DFT results

- Bi6PtBa2 [P-3m1]: r²SCAN+rVV10 volume 31.9 Å³ per atom
- HfNiCu [I4mm]: r2SCAN volume 14.4 Å³ per atom
- MnCaTl2Cl6 [R-3]: r²SCAN+U+rVV10 volume 26.8 Å³ per atom
- WPt6Ag [P4/mmm]: r2SCAN volume 15.4 Å³ per atom
- MoTe4Br [P-1]: r²SCAN+rVV10 volume 30.5 Å³ per atom
- Ir5VHf6 [Cmmm]: r2SCAN volume 17.3 Å³ per atom
- InAuZr4N2 [P-6m2]: r2SCAN volume 17.0 Å³ per atom
- WV2Si2 [P4/mbm]: r2SCAN volume 13.4 Å³ per atom
- Ru2Mn5Cr [C2]: r2SCAN volume 13.7 Å³ per atom
- AuCs2Cl5 [I4mm]: r²SCAN+rVV10 volume 32.4 Å³ per atom
- BiScO3 [Pnma]: r2SCAN volume 13.8 Å³ per atom; vs experiment: volume = 13.74 Å³/atom (300 K, diffraction)
- CeRhGa [Pnma]: r2SCAN volume 19.9 Å³ per atom
- GaZn2Y8 [C2/m]: r2SCAN volume 27.4 Å³ per atom
- Mg3Pd12Zn [P4/mmm]: r2SCAN volume 15.0 Å³ per atom
- FrICl6 [R-3m]: r²SCAN+rVV10 volume 31.8 Å³ per atom
- C13H11BrN2O [P-1]: r²SCAN+rVV10 volume 9.9 Å³ per atom
- Sn3Au3Sr [Pmmn]: r2SCAN volume 24.1 Å³ per atom
- NiVGe [P21/m]: r2SCAN volume 13.1 Å³ per atom
- Pt3Hf3Mg2 [P63/mcm]: r2SCAN volume 18.3 Å³ per atom
- Fe3Cu2P6TeO24 [P1]: r²SCAN+U volume 12.6 Å³ per atom
- SnTi3CN [P-3m1]: r2SCAN volume 12.9 Å³ per atom
- LaMg4Ir2 [P42/mnm]: r2SCAN volume 20.4 Å³ per atom
- La3BiSe6 [Cmc21]: r²SCAN+rVV10 volume 30.5 Å³ per atom
- Cr2AlTl2Te6 [C2/m]: r²SCAN+rVV10 volume 29.6 Å³ per atom